orthorhombic Ge$_2$N$_2$O (No. 36) / HSE06@PBE / calculated minimum vertical band gap 4.094 eV
trigonal Mg$_3$Bi$_2$ (No. 164), at the lattice parameters of Mg$_3$Sb$_2$ / HSE / calculated E$_g$ 0.2 eV [experiment: Mg3Bi2 (amorphous): optical gap 0.26 eV (film, 85 K, as deposited, unannealed, optical absorption)]
β-Si$_3$N$_4$ (No. 176), under biaxial strain of +0.75% in the (0001) plane / GGA-PBE / lowest zone-center optical phonon frequency (negative if imaginary) 180.9 cm-1 / mean high-frequency relative permittivity 4.300 [experiment: unstrained Si3N4 (P63/m): electronic permittivity 4]
WVN2 (P63/mmc), +2.4% uniaxial strain along [11-20] / GGA-PBE / D(E) averaged from about 0.2 eV below to about 0.2 eV above E$_F$ 0.288 states/eV per atom / elastic strain energy 9.313 meV per atom / longitudinal stress in uniaxial tension (+) or compression (−) 13.20 GPa
monoclinic Ta$_5$VC$_6$ (No. 12) / PET-OMat-S (machine-learned potential) / compression modulus 308 GPa
GeSi3O8 (P312), P312 order with 50% unlike pairs / rigid-ion Morse (force field) / volume 18 Å³ per atom
Ni4B3 (C2/c), -2% biaxial strain in the (100) plane / vdW-DF-C09 / D(E) averaged from about 0.4 eV below to about 0.4 eV above E$_F$ 0.429 states/eV per atom / elastic strain energy 9.045 meV per atom / average in-plane stress (σ$_{xx}$ + σ$_{yy}$)/2 (tensile > 0) -8.724 GPa
Cd3SiTe (Pmmm) / LDA / volume 24 Å³ per atom
tetragonal Au$_2$HgSiTe$_4$ (No. 121) / GGA-PBEsol / volume 30 Å³ per atom
orthorhombic BaSrTi$_2$O$_6$ (No. 38) / GGA-PBE / calculated minimum vertical band gap 2.479 eV [experiment: BaSrTi2O6 (alloy, Pm-3m): smallest direct gap 3.96 eV (film, optical transmittance)]
cubic KLaNbRuO$_6$ (No. 216) / GGA-PBEsol / D(E) averaged from about 0.2 eV below to about 0.2 eV above E$_F$ 0.394 states/eV per atom / DOS spin polarization near E$_F$ -26.21 % / largest on-site spin moment 0.458 μ_B
orthorhombic VNbO$_4$ (No. 44) / TPSS / net magnetic moment μ 0.3 Bohr magnetons per atom